First-principles data

With DFT-PBEsol, we obtain for SrCuHfO4 (I4mm) (at 7.5 GPa) a ΔV/V of -4.417 %. Calculations on BaPbF2Cl2 (R-3m) with DFT-PBEsol (remark: doubtful: it includes the strain energy of another functional's geometry) yield a formation energy from the elements of -2.3 eV/atom. Calculations on Mg2SnSiP4 (I-4) with SevenNet-0 (machine-learned potential) (remark: without LO-TO splitting) yield a highest Γ-point phonon frequency of 406 1/cm. Calculations on In4PN3 (P-43m) with MACE-MPA-0+D3(BJ) (machine-learned potential) yield an average volume per atom of 18 Å³ per atom. With LAK, we obtain for ReW3S4Te4 (Pm) a density of states within about 0.4 eV of the Fermi energy of 0.282 states/eV per atom. Measurements on unstrained SiO2 (C2221) find a volume of 15.08 Å³/atom (diffraction). Calculations on orthorhombic tridymite (SiO2) (C222_1) (+2% equibiaxial strain in (001)) with Vashishta (force field) yield an average volume per atom of 15 Å³ per atom. Calculations on ScCd3C (Pm-3m) with DFT-PBEsol yield a formation energy from the elements of 0.7 eV/atom. Calculations on HfWSe2Te2 (P-6m2) with r²SCAN+D3(BJ) yield an average volume per atom of 25 Å³ per atom. Calculations on Ta4BC (P4/nbm) with PET-OMAD-S (machine-learned potential) yield an average volume per atom of 13 Å³ per atom. As measured, TaYO4 (P2/c) has a volume of 12.22 Å³/atom (diffraction). With DFT (r2SCAN), we obtain for M-TaYO4 (C2/c) an average volume per atom of 12 Å³ per atom. With SevenNet-0 (machine-learned potential), we obtain for PbCa2F6 (P-3m1) (+0.5% equibiaxial strain in (11-20)) an E_strained − E_unstrained of 0.242 meV atom⁻¹ and an average in-plane stress (tensile positive) of 0.506 GPa. Calculations on ordered AlP0.75As0.25 (Cm) with PBE0@PBE yield a computed band-gap energy of 2.8 eV. With DFT (LDA), we obtain for Na2H2OSe (Pm) (under an applied pressure of 12 GPa) an average volume per atom of 11 Å³ per atom. With DFT-PBE, we obtain for RuTiO4 (Cmmm) a density of states within about 0.2 eV of the Fermi energy of 0.553 states/eV per atom, a spin polarization ratio near the Fermi energy of -38.68 % and a maximum site-projected spin moment of 0.768 μ_B. Calculations on BaCa2Ti3O9 (Cmmm) (+1% biaxial strain in the (100) plane) with PET-OMat-S (machine-learned potential) yield an average volume per atom of 12 Å³ per atom. With DFT-PBE, we obtain for Zn3CdSTe3 (Pm) (+2% equibiaxial strain in (001)) an average volume per atom of 29 Å³ per atom.